Simulation summary

At the r2SCAN+D3(BJ) level, demicheleite-(Cl) (BiSCl) shows a lattice constant a of 7.808 Å, a lattice constant b of 3.989 Å and a lattice constant c of 9.919 Å. Measurements on it find a = 7.751, b = 3.995, c = 9.992 Å (diffraction, on the paper's own axes).

According to GGA-PBEsol, the (001) surface of scheelite-type LuVO4 (I41/a) (8.2 Å film) has a surface energy of 0.77 J/m².

At the HSE06@PBE level, wurtzite AlP(10-10) (P63mc) (10.0-Å-thick slab) shows an electron affinity of 3.61 eV.

At the r²SCAN level, a neutral aluminum vacancy (V(Al)) (next to 2 Al, 4 Ni and 4 Ru) in RuNiAl3 (I4mm) (pure-element reservoirs, 25-atom supercell) (remark: doubtful: it includes the strain energy of another functional's geometry) shows a formation energy of 3.43 eV.

At the GFN1-xTB (tight binding) level, gallium at the silicon position (Ga(Si)) in Ge3Si (P-4m2) (1 in every 8 substituted) shows a theoretical gap between filled and empty levels of 0.000 eV.

At the GGA-PBEsol level, hafnium at the zirconium position (Hf(Zr)) (site 2 of 2) in Zr3NbC4 (R-3m) (1 in every 12 substituted) shows a lattice constant a of 3.256 Å, a lattice constant c of 31.96 Å, a mean distance from the doped site to its 6 nearest neighbours of 2.307 Å and a change in volume per atom of -0.265 %.

According to PBE+D3(BJ), a neutral Si-on-Ge antisite (3-fold site) in SnSi5C4Ge2 (P3m1) (36-atom cell) has a density of states within about 0.4 eV of the Fermi level of 0.161 states/eV per atom.

According to PBE+D3(BJ), an atomically thin sheet of In6Se3Te2S (Cm) (2L) (remark: doubtful) has an ionization potential of 5.27 eV.

At the CHGNet 0.3.0+D3(BJ) (machine-learned potential) level, 2H-PbI2 (P-3m1) (remark: doubtful: it relaxed to a cell whose proportions differ from the given one's by over 8%) shows a lowest optical phonon at the zone centre (negative if imaginary) of 40.02 cm⁻¹.

According to PET-OMAD-S (machine-learned potential), TiAl2N3 (Pmmn) has a volume of 8.7 Å³ per atom.

According to r²SCAN, Al3AsPSb (C2221) (remark: doubtful) has a mean electron effective mass of 0.35 electron masses.

According to LDA, the (100) surface of Al3NAs2 (I-4m2) (9.4 Å film) has a theoretical band gap of 0.41 eV.

At the PBE+D3(BJ) level, a sheet of WSSe (P3m1) (1 layer) (remark: doubtful) shows an ionization potential of 5.73 eV.

At the r²SCAN level, germanium at the phosphorus position (Ge(P)) in SD-Li2PNO2 (1 in every 6 substituted) shows a net spin moment of the cell of 1 μB and a largest spin moment on one atom of 0.469 μB.

According to PBE+D3(BJ), an atomically thin sheet of Janus SnSSe (P3m1) (4L) (remark: doubtful) has an ionization potential of 6.36 eV.

At the WC level, the (10-10) surface of Na2AgSn (P63/mmc) (12.6 Å film) shows a density of states within about 0.2 eV of the Fermi level of 0.528 states/eV per atom.

At the GGA-PBEsol level, PtPdSe2S2(001) (P21/c) (5.6-Å-thick slab) shows an electron affinity of 4.53 eV.

According to r²SCAN, CuMnSb (I-4m2) has a density of states within about 0.4 eV of the Fermi level of 0.181 states/eV per atom and a largest spin moment on one atom of 4.108 μB. Experiment gives CuMnSb (F-43m) an ordered moment of 3.8 μB (single crystal, for Mn, single-crystal neutron diffraction at low temperature).

According to GGA-PBE, Ga3Al2As5(100) (Imm2) (8.1-Å-thick slab) has a surface energy of 0.62 J/m².

At the GGA-PBE level, GaSc2AlB2N6 (Cm) (remark: doubtful) shows a mean electron effective mass of 2.63 electron masses.

According to SevenNet-l3i5 (machine-learned potential), PtCoOSe(11-20) (R3m) (4.7-Å-thick slab) has a surface energy of 0.35 J/m².

According to revPBE, a thin (111)-oriented layer of CaCd3 (~13 Å thick) (remark: doubtful) has a density of states within about 0.2 eV of the Fermi level of 0.518 states/eV per atom.

At the GGA-PBEsol level, a neutral germanium vacancy (V(Ge)) in Si2CGe (P3m1) (36 atoms per supercell) shows a density of states within about 0.4 eV of the Fermi level of 0.184 states/eV per atom.

At the SevenNet-l3i5 (machine-learned potential) level, B1 AlN(110) (4.3-Å-thick slab) shows a surface energy of 3.30 J/m².